crystal; space group; system; method; remark; top optical phonon [cm-1]; lab value
rhombohedral Pb2HfZrO6; R3m; -; PBEsol; without LO-TO splitting; 805; -
trigonal ScLuTi2O6; P-3m1; -; MACE-MPA-0 (machine-learned potential); without LO-TO splitting; 576; -
orthorhombic Ga2Al3N4As; Imm2; -; MACE-MPA-0 (machine-learned potential); without LO-TO splitting; 682; -
tetragonal CuAgCl2; P-4m2; -; PBEsol; without LO-TO splitting; 240; -
tetragonal Fe2Co2PdNi; P4/mmm; -; EAM (force field); without LO-TO splitting; 276; -
tetragonal LiGaO2; P4/mmm; -0.8% strain applied along the [001] axis; SevenNet-l3i5+D3(BJ) (machine-learned potential); without LO-TO splitting; 666; -
monoclinic NbWTi2O8; P2/m; -; PET-OMAD-S (machine-learned potential); without LO-TO splitting; 686; -
tetragonal ZrTiO4; I-4m2; -3% strain applied along the [001] axis; CHGNet 0.3.0 (machine-learned potential); without LO-TO splitting; 591; unstrained ZrTiO4 (zirconium titanate, Zr/Ti disordered, Pbcn): highest zone-centre phonon = 790 cm⁻¹ (powder, Raman spectroscopy)
PtSe2; -; sheet, +1% biaxial strain in its plane; GFN1-xTB (tight binding); without LO-TO splitting; 216; -
WTe2; -; atomically thin sheet, +1.6% in-plane uniaxial strain perpendicular to the shortest lattice vector; PBEsol; without LO-TO splitting; 247; -
rutile-type ZnF2; -; pressurized to 2.5 GPa; PET-OMAD-S+D3(BJ) (machine-learned potential); without LO-TO splitting; 532; ZnF2 (rutile, P42/mnm) at ambient pressure: highest zone-centre phonon = 522 cm⁻¹ (B2g Raman)
tetragonal Sn2HgN2; P4mm; -; PET-OMAD-S (machine-learned potential); without LO-TO splitting; 461; -
β-Si3N4; P6_3/m; -; PET-MAD-S 1.6 (machine-learned potential); without LO-TO splitting; 1044; highest zone-centre phonon = 1045 cm⁻¹ (beta, ceramic, 300 K, micro-Raman)
HfSi; Cmmm; -; PBEsol; without LO-TO splitting; 318; -
rhombohedral AgFeC2O6; R-3; -1% strain applied along the [0001] axis; PBE; "not the ground state; without LO-TO splitting"; 1325; -
monoclinic Zr4GeAs7; Pm; -; PET-MAD-S 1.6 (machine-learned potential); without LO-TO splitting; 251; -
monoclinic MgZn5O6; Cm; -; MACE-MPA-0 (machine-learned potential); without LO-TO splitting; 539; -
MoS2; -; atomically thin sheet, ε = +1% along the shortest lattice translation, zero transverse strain; Stillinger-Weber (force field); without LO-TO splitting; 506; -
WTiSe4; P-6m2; -; GFN1-xTB (tight binding); "doubtful: it relaxed to a cell whose proportions differ from the given one's by over 8%; without LO-TO splitting"; 294; -
Al3As2Sb; P3m1; -; MACE-MPA-0 (machine-learned potential); without LO-TO splitting; 347; -
monoclinic CaZn3O4; Pm; -; rigid-ion Morse (force field); without LO-TO splitting; 693; -
half-Heusler ScNiBi; F-43m; (001) biaxial strain, ε_∥ = -2.4%, ε_⊥ = 0; SevenNet-0 (machine-learned potential); without LO-TO splitting; 200; -
Al3NPAs; P3m1; -; PET-MAD-S 1.6 (machine-learned potential); without LO-TO splitting; 691; -
hexagonal TaNb2CN2; P-6m2; -; PBEsol; without LO-TO splitting; 675; -
Zr2S3Se; P-3m1; -; GFN1-xTB (tight binding); "doubtful: it relaxed to a cell whose proportions differ from the given one's by over 8%; without LO-TO splitting"; 340; -
tetragonal Fe3Co2Mn; P4/mmm; -; PET-OMat-S (machine-learned potential); without LO-TO splitting; 287; -
Ta2CoCu; P4/mmm; -; PET-OMat-S (machine-learned potential); without LO-TO splitting; 215; -
TaNbSb2O10; Pm; -; PET-OMAD-S (machine-learned potential); without LO-TO splitting; 958; -
rhombohedral Zn5S3Se2; R3m; -; PBEsol; without LO-TO splitting; 333; -
hexagonal SnMoS4; P-6m2; under biaxial strain of +1% in the (0001) plane; LDA; without LO-TO splitting; 425; -
rhombohedral ZrRuN2; R-3m; +2.4% shear deformation between [0001] and [1-100]; PET-OMat-S (machine-learned potential); without LO-TO splitting; 607; -
trigonal AuInS2; P3m1; -; PET-MAD-S 1.6 (machine-learned potential); without LO-TO splitting; 308; -